First-principles data

| Crystal | Symmetry | System | Theory | Remark | Largest single-site spin moment (m_max) [μ_B] | expt. |
|---|---|---|---|---|---|---|
| cubic dinickel orthosilicate | Fd-3m, #227 | - | LDA | - | 1.531 | Ni2SiO4 (Pnma): ordered moment = 2.03 μB (for Ni, 2 K, neutron powder diffraction) |
| monoclinic FeTeO4F | C2/c, #15 | - | r²SCAN | not the ground state | 3.991 | - |
| zinc-blende SiGe | F-43m | neutral Si vacancy, 54-atom cell | PBEsol0 | - | 0.175 | - |
| KRb3NiHgO4 | Amm2 | - | HSE06 | - | 1.418 | - |
| hafnium(IV) oxide | - | (001)-cut slab, roughly 8 Å in thickness, outermost Hf sites occupied by V | GGA-PBEsol | - | 0.904 | - |
| trigonal WVS3Se | P3m1, #156 | - | HSE06 | - | 1.043 | - |
| triclinic Zn4Si3GeN8 | P1, #1 | neutral Zn-site vacancy (V_Zn) (site 1 of 4), periodic cell with 32 atoms | r²SCAN | doubtful | 0.490 | - |
| orthorhombic KCoO2 | Cmme, #67 | - | LDA | - | 2.200 | - |